DFT results

When TaPtAl2 intermetallic (space group Cmmm) is calculated with DFT (r2SCAN), the unit cell dimension a is 4.037 Å, the cell parameter along the b axis is 4.058 Å, the c-axis lattice parameter is 7.545 Å, the density is 11.55 g cm⁻³, the mean nearest-neighbour distance is 2.707 Å and the average distance from Ta to its 12 nearest neighbors is 2.873 Å.

Experiment gives LiH2N (tetragonal, I-4) a density of 1.18 g/cm³. When LiH2N (space group P-42_1m) is calculated with r2SCAN+D3(BJ), the unit cell dimension a is 3.547 Å, the density is 1.341 g cm⁻³ and the mean nearest-neighbour distance is 1.282 Å.

We ran DFT (r2SCAN) on Ga3Al3As2Sb4 (space group P3m1) and found that its unit cell dimension a is 4.235 Å, its c-axis lattice parameter is 20.97 Å, its density is 4.724 g cm⁻³ and its mean nearest-neighbour distance is 2.564 Å.

Experiment gives TaTe4 (P4/mcc) a = 6.51, c = 6.81 Å (powder X-ray diffraction). When tantalum telluride (TaTe4) (space group P4/mcc) is calculated with DFT (r2SCAN), the unit cell dimension a is 6.618 Å, the c-axis lattice parameter is 6.916 Å, the density is 7.580 g cm⁻³, the mean nearest-neighbour distance is 2.891 Å, the minimum first-shell coordination distance d_min of Ta is 2.891 Å and the longest Ta bond length in the first coordination shell is 2.891 Å.

When Ga5N4P (space group R3m) is calculated with DFT (r2SCAN), the unit cell dimension a is 3.300 Å, the c-axis lattice parameter is 41.09 Å, the density is 5.601 g cm⁻³ and the mean nearest-neighbour distance is 1.981 Å.

We ran hybrid DFT (HSE06) on indium aluminum antimonide (InAlSb2) (space group P-4m2) and found that its unit cell dimension a is 4.493 Å, its c-axis lattice parameter is 12.71 Å, its density is 4.987 g cm⁻³, its mean nearest-neighbour distance is 2.735 Å, its minimum first-shell coordination distance d_min of Al is 2.691 Å and its longest Al bond length in the first coordination shell is 2.701 Å.

Experiment gives CdCN2 (R-3m) a = 3.532, c = 14.555 Å (diffraction). We ran DFT (r2SCAN) on CdCN2 (space group R-3m) and found that its unit cell dimension a is 3.556 Å, its c-axis lattice parameter is 14.59 Å, its density is 4.755 g cm⁻³, its mean nearest-neighbour distance is 1.517 Å and its average distance from Cd to its 6 nearest neighbors is 2.378 Å.

When titanium tantalum carbide (TiTa2C2) (space group Immm) is calculated with DFT (r2SCAN), the unit cell dimension a is 3.131 Å, the cell parameter along the b axis is 4.362 Å, the c-axis lattice parameter is 9.313 Å, the density is 11.33 g cm⁻³, the mean nearest-neighbour distance is 2.154 Å and the average distance from Ta to its 4 nearest neighbors is 2.166 Å.

Measurements on ScVO4 (I41/amd) find a density of 3600 kg/m³. When scheelite-type ScVO4 is calculated with DFT (r2SCAN), the unit cell dimension a is 4.851 Å, the c-axis lattice parameter is 10.62 Å, the density is 4.250 g cm⁻³, the mean nearest-neighbour distance is 1.804 Å and the average distance from Sc to its 8 nearest neighbors is 2.228 Å.

When LiScSe2 (space group R-3m) is calculated with DFT (r2SCAN), the unit cell dimension a is 3.858 Å, the c-axis lattice parameter is 19.16 Å, the density is 4.233 g cm⁻³ and the mean nearest-neighbour distance is 2.727 Å.

When Zn2NI (space group P6_3/mmc) (at 0.5 GPa) is calculated with DFT (r2SCAN), the unit cell dimension a is 3.473 Å, the c-axis lattice parameter is 12.61 Å, the density is 6.852 g cm⁻³, the mean nearest-neighbour distance is 2.404 Å and the average Zn-site bond length (3 nearest neighbors) is 2.203 Å.

We ran DFT (r2SCAN) on Ba2Zn intermetallic (space group C2/m) and found that its unit cell dimension a is 5.850 Å, its cell parameter along the b axis is 5.851 Å, its c-axis lattice parameter is 8.173 Å, its density is 4.322 g cm⁻³, its mean nearest-neighbour distance is 3.491 Å and its average distance from Zn to its 8 nearest neighbors is 3.492 Å.

As measured, CdS (P63mc) at ambient pressure has a = 4.135 Å (300 K). As measured, CdS (hexagonal, P63mc) at ambient pressure has a density of 4.8 g/cm³. When wurtzite CdS (space group P6_3mc) (at 6 GPa) is calculated with DFT (r2SCAN), the unit cell dimension a is 4.053 Å, the c-axis lattice parameter is 6.600 Å, the density is 5.111 g cm⁻³, the mean nearest-neighbour distance is 2.478 Å, the minimum first-shell coordination distance d_min of Cd is 2.478 Å and the longest Cd bond length in the first coordination shell is 2.482 Å.

When Ga2B3As3Sb2 (space group Imm2) (at 16 GPa) is calculated with DFT (PBEsol), the unit cell dimension a is 3.392 Å, the cell parameter along the b axis is 3.605 Å, the c-axis lattice parameter is 26.63 Å, the density is 6.529 g cm⁻³, the mean nearest-neighbour distance is 2.112 Å and the average Ga-site bond length (4 nearest neighbors) is 2.394 Å.

When bismuth sulfide (BiS2) (space group C2/m) is calculated with r2SCAN+D3(BJ), the unit cell dimension a is 15.82 Å, the cell parameter along the b axis is 4.018 Å, the c-axis lattice parameter is 11.41 Å, the density is 6.304 g cm⁻³, the mean nearest-neighbour distance is 2.434 Å and the conventional-cell β is 127.5 degrees.

We ran r2SCAN+rVV10 on Sb2S2Te (space group R3m) and found that its unit cell dimension a is 4.027 Å, its c-axis lattice parameter is 28.70 Å, its density is 5.381 g cm⁻³ and its mean nearest-neighbour distance is 2.828 Å.